Computed values

RPBE gives CdHgSBr (space group Cmmm, no. 65) a unit-cell edge length a of 12.058 Å, a unit-cell edge length b of 30.866 Å and a c lattice constant of 4.318 Å.
BEEF-vdW predicts that Na3Li(SO4)2·6H2O (space group R3c) has a stiffness matrix element C33 of 54.2 GPa, a stiffness matrix element C44 of 13.0 GPa and a stiffness matrix element C66 of 14.8 GPa.
rVV10 predicts that Mn2Ti (space group P63/mmc, no. 194) has a formation energy of -0.30 eV/atom. In the lab, it shows a formation enthalpy of -86.75 kJ/mol (298 K, drop calorimetry).
DD-r²SCANH with spin-orbit coupling gives hexagonal GaInO3 (r2SCAN-optimized structure) a calculated minimum direct band gap of 4.56 eV. In experiments on GaInO3 (β-Ga2O3 type, C2/m), the band gap is 3.3 eV (approximate).
rev-vdW-DF2 gives lanthanum vanadate (space group P21/c, no. 14) a volume of 13.9 Å³ per atom. Experiment gives it a volume of 13.90 Å³/atom (293 K, diffraction).
HSE06 gives YGG (yttrium gallium garnet) a volume of 11.6 Å³ per atom. As measured, it has a volume of 11.55 Å³/atom (diffraction).
B3LYP predicts that RbC8 (space group Fddd) has a unit-cell edge length a of 4.955 Å, a unit-cell edge length b of 8.578 Å and a c lattice constant of 23.330 Å. Measurements on it find a = 4.94, c = 22.73 Å (KC8 type, on the paper's own axes).
revPBE gives RbAuCl4 (space group C2/c) a volume of 38.1 Å³ per atom. In experiments on RbAuCl4 (C2/c), the volume is 29.33 Å³/atom (diffraction).
r²SCAN+D4 gives PtTe (space group R-3m, no. 166) a vL of 2.97 km/s, a shear sound velocity of 1.55 km/s and a Debye temperature TD of 176 K.
MS2 predicts that Ti2GeC MAX phase has a unit-cell edge length a of 3.069 Å and a c lattice constant of 12.882 Å. In the lab, it shows a = 3.07, c = 12.93 Å (MAX phase).
HSEsol predicts that V2NaO5 (space group Pmmn, no. 59) has a volume of 12.0 Å³ per atom. As measured, it has a volume of 12.12 Å³/atom (diffraction).
mTASK predicts that half-Heusler NiYSb (r2SCAN-optimized structure) has a calculated minimum direct band gap of 1.45 eV.
optB86b-vdW gives B2 thallium bromide a unit-cell edge length a of 3.963 Å. Experiment gives it a = 3.97 Å (cubic).
PET-MAD, harmonic, on a structure that the potential relaxed and DFT didn't predicts that cubic zinc telluride has an ωTO(Γ) of 180 cm-1. Measurements on it find a zone-centre TO phonon of 179 cm⁻¹.
r²SCAN+rVV10 predicts that YbPO4 (space group I41/amd) has a local spin moment on Yb of 0.97 μ_B.
r²SCAN+rVV10 gives rhodium(III) oxide (space group R-3c, no. 167) a crystal cohesive energy of 4.97 eV/atom.
HSE06+D3 predicts that D88 pentatitanium trisilicide has a magnetic moment per atom of 0.00 Bohr magnetons per atom.
PBEsol predicts that β-potassium chromate has a unit-cell edge length a of 7.612 Å, a unit-cell edge length b of 5.859 Å and a c lattice constant of 10.349 Å. In experiments on it, a = 7.663, b = 5.922, c = 10.388 Å (diffraction, on the paper's own axes).
B3LYP predicts that orthorhombic LaFeO3 (space group Pnma) has a calculated bandgap of 3.57 eV.
r²SCAN+D4 predicts that niobium pentabromide (space group P-1, no. 2) has a unit-cell edge length a of 6.575 Å, a unit-cell edge length b of 7.154 Å, a c lattice constant of 9.716 Å, an α of 109.00 degrees, a unit-cell angle β of 90.94 degrees and a γ of 116.12 degrees.
vdW-DF3-opt2 gives rhenium trichloride (space group R-3m, no. 166) a calculated minimum direct band gap of 0.92 eV.
r2SCAN predicts that LiEuPSe4 (space group Ama2) has a formation energy of -1.05 eV/atom.
B3LYP gives MnKCs2F6 (space group Fm-3m, no. 225) a calculated minimum direct band gap of 3.78 eV.
vdW-DF-cx predicts that CeN (space group Fm-3m) has a formation energy of -1.62 eV/atom. As measured, it has a formation enthalpy of -78 kcal/mol, or -1.69 eV/atom (298 K).
PBE+D3 gives rock-salt YN (space group Fm-3m) a unit-cell edge length a of 4.869 Å. As measured, it has a = 4.894 Å (powder).
PET-OMATPES (a learned potential that was trained on r²SCAN), at its own relaxed structure and not DFT's gives SnVRh2 (space group I4/mmm, no. 139) a formation energy of -0.47 eV/atom.
r2SCAN predicts that C15 Pt2Ce has a magnetic moment per atom of 0.34 Bohr magnetons per atom.
PBE+D3 gives B2 CoAl (space group Pm-3m) a volume of 11.2 Å³ per atom.
revPBE predicts that titanium monoboride (space group Pnma, no. 62) has a volume of 10.8 Å³ per atom. Experimentally, TiB (Pnma) has a volume of 10.67 Å³/atom (diffraction).
HSE06+D3 gives Hg3Tl2Te4 (space group C2/c, no. 15) a calculated bandgap of 1.07 eV. Experimentally, Hg3Tl2Te4 (C2/c) has an optical gap of 0.9 eV (at an unstated temperature).
vdW-DF-cx gives zinc-blende GaAs (space group F-43m) a volume of 22.8 Å³ per atom. When it is measured, the volume is 22.59 Å³/atom (diffraction).
revTPSS predicts that Nd10OSe14 (space group I41/acd, no. 142) (remark: 4f levels left out) has a calculated minimum direct band gap of 1.49 eV.